formula & space group & system & functional & volume [Å³ per atom] & expt. \\
\hline
ZrO2 (zirconium(IV) oxide) & P42/nmc, No. 137 & [001] axis strained uniaxially by +2% & PET-MAD-S 1.6+D3(BJ) (machine-learned potential) & 11.4 & unstrained ZrO2 (P42/nmc): volume 11.13 Å³/atom (diffraction) \\
W8NbMo & P-1, No. 2 & - & DFT-HSE06 & 15.9 & - \\
ordered Mg0.5Cd0.25Hg0.25Te & P3m1, No. 156 & - & WC & 34.6 & - \\
Li2SnO3 & Cmmm & - & DFT-PBEsol & 10.4 & - \\
ScRhNiGa & F-43m, No. 216 & - & HISS & 14.1 & - \\
LiAg4F5 & I4/m, No. 87 & - & vdW-DF-cx & 12.5 & - \\
FrNaCuPo2 & I-4m2, No. 119 & - & OFR2 & 33.0 & - \\
Ba2SrCl6 & P-62m & - & r2SCAN+D3(BJ) & 27.4 & - \\